DFT results

HSE06 run on orthorhombic Ge1 Te4 Zr1 (Cmc2_1) finished: calculated direct band gap = 0.74 eV
HSE06 run on tetragonal Be1 Hg1 Te2 (I-42d) finished: calculated direct band gap = 1.89 eV
r2SCAN run on monoclinic La1 N3 V1 (C2/m), (110) surface plane finished: surface energy σ = 0.95 J/m²
r²SCAN+rVV10 run on La8Nb7VO32 (P2), (010) surface finished: surface energy σ = 0.87 J/m²
r2SCAN run on Y12Co6Al (Im-3) finished: rigidity modulus = 32 GPa, Young modulus = 80 GPa
r²SCAN+U run on BaSrCu4V4O16 (I-42d) finished: bulk modulus B0 = 67 GPa
Meep, on r²SCAN run on tetragonal Co2 Cu1 Ni4 (I4/mmm) finished: extinction ratio of the wire-grid polariser at a wavelength of 365 nm = 26.9 dB, WGP transmission T (λ = 365 nm) = 71 %
r2SCAN run on tetragonal Ge3 Ir1 La1 (I4mm) finished: calculated electronic band gap = 0.00 eV; vs measured: band gap 0 eV (a metal, no gap)